DFT results

DFT-r2SCAN predicts that TcO(SO4)·H2O (space group P-1) has a calculated energy gap of 0.00 eV. r2SCAN+U predicts that CuMg2NiO4 (space group P2/m) has a calculated energy gap of 1.15 eV. r2SCAN+rVV10 gives Rb2AgSe2 (space group I4/mmm) a calculated energy gap of 1.05 eV. r2SCAN+rVV10 gives AlHSe (space group Pbca) a calculated energy gap of 3.80 eV. DFT-r2SCAN gives Li2BaCdBi2 (space group Amm2) a calculated energy gap of 0.26 eV. r2SCAN+rVV10 gives Cs3CuAu2Sb2 (space group C2/m) a calculated energy gap of 1.41 eV. HSE06 with spin-orbit coupling gives Cs2NiSb2 (space group Cmcm) a calculated energy gap of 1.36 eV. DFT-HSE06 predicts that Na2Li3(N3)5 (space group C2/m) has a calculated energy gap of 5.18 eV. r2SCAN+rVV10 gives Ag2MnSnSe4 (space group Pmn2_1) a calculated energy gap of 0.39 eV. DFT-PBE gives antifluorite Rb2Te a calculated energy gap of 1.88 eV. Experiment gives Rb2Te (phase not stated) a band gap of 3.3 eV. QSGW gives CsRbAu2 (space group Fm-3m) a calculated energy gap of 2.32 eV. DFT-HSE06 gives Cs2NaTlF6 (space group Fm-3m) a calculated energy gap of 5.72 eV. DFT-HSE06 gives BiBO3 (space group P2_1/c) a calculated energy gap of 4.41 eV. GW (G₀W₀@r2SCAN) predicts that Ra2PbSn2S5 (space group P-1) (start: r²SCAN) has a calculated energy gap of 2.30 eV. DFT-HSE06 gives TlLuSe2 (space group P6_3/mmc) a calculated energy gap of 1.38 eV. DFT-HSE06 predicts that Ba2Cu2ThS5 (space group C2/m) has a calculated energy gap of 1.74 eV. As measured, it has a band gap of 1.86 eV (single crystal, single-crystal optical measurement). DFT-r2SCAN predicts that Zr2Cu (space group Cmce) has a calculated energy gap of 0.00 eV. As measured, Zr2Cu (I4/mmm) has a band gap of 0 eV (a metal, no gap). DFT-PBE predicts that Sr5Sb3Cl (space group P6_3/mcm) has a calculated energy gap of 0.25 eV. DD-r2SCANH with spin-orbit coupling predicts that Al3RhO6 (space group R3) has a calculated energy gap of 5.45 eV. DFT-HSE06 gives SrHgHf2O6 (space group R32) a calculated energy gap of 3.20 eV. r2SCAN+rVV10 predicts that NdSb4Te4 (space group P-3m1) (remark: 4f levels left out) has a calculated energy gap of 0.00 eV. PBE+U gives KCrF3 (space group P3_121) a calculated energy gap of 1.94 eV. DFT-r2SCAN predicts that CaPt(CN)2 (space group Cmcm) has a calculated energy gap of 0.00 eV. DFT-r2SCAN predicts that Tm2Yb5O8 (space group R-3m) (remark: 4f levels left out) has a calculated energy gap of 0.00 eV.